With r²SCAN+rVV10, we obtain for trigonal ZrPtSe2Te2 (P-3m1) an electronic DOS in a window of about ±0.4 eV centered on the Fermi energy of 0.288 states/eV per atom.

Calculations on monoclinic Ba4Mg4SiGe3 (Pm) with r2SCAN (remark: doubtful: the gap is so narrow that the bands may be inverted) yield a m_h* (harmonic average over directions) of 0.217 m₀.

With PBEsol, we obtain for a neutral vacant Ca site in hexagonal Ca2PdCuP2 (P-6m2) (24-atom cell, μ_i = μ_i(pure element)) (remark: doubtful) a formation energy of 4.17 eV.

Experimentally, MgF2 (P42/mnm) has a C44 of 56.64 GPa (single crystal, 300 K), a Poisson's ratio of 0.269, a longitudinal speed of sound of 7.4 km/s (rutile, polycrystal), a transverse speed of sound of 4.14 km/s (rutile, polycrystal) and a Debye temperature of 602 K (rutile, from elastic constants). Calculations on rutile MgF2 (P4_2/mnm) with GAM yield an elastic modulus C44 of 51.34 GPa, a Poisson's ratio from the Hill-averaged bulk and shear moduli of 0.271, an isotropic aggregate V_P of 7.261 km s⁻¹, a polycrystalline shear wave velocity of 4.070 km s⁻¹ and a θ_D from the mean sound velocity of 601.6 K.

Calculations on a nanosheet of monoclinic NiTa2S6 (C2/m) (2-layer) with rVV10 yield a cleavage energy E_cl of 0.45 J/m2.

With r²SCAN+rVV10, we obtain for LaZrNi8B2 (P6/mmm) an electronic DOS in a window of about ±0.4 eV centered on the Fermi energy of 0.566 states/eV per atom.

With HSE06, we obtain for the trigonal SrCu2Se2(11-20) surface (P-3m1) (4.1-Å-thick slab) a surface energy σ of 0.35 J/m2.

Calculations on Ni substituting for Co in Co2AuSn4 (R-3m) (1 in 8) with LAK (remark: doubtful: it includes the strain energy of another functional's geometry) yield an energy of substitution of -0.95 eV.

With LDA, we obtain for the monoclinic RbNaCdO2(001) surface (C2/c) (9.6-Å-thick slab) an electron affinity χ of 2.62 eV.

Calculations on the orthorhombic YGe2NbO6(010) surface (Amm2) (6.2-Å-thick slab) with LDA yield a calculated direct band gap of 2.902 eV.

Calculations on a neutral F vacancy (site 1 of 3) in CuSiF6 (P-1) (32-atom cell, from the pure elements) with r²SCAN+D4 (remark: doubtful) yield a formation energy of 3.63 eV.

With r2SCAN, we obtain for Sr3In4Al2 (C2/m) a shortest interatomic distance d_min of 2.762 Å.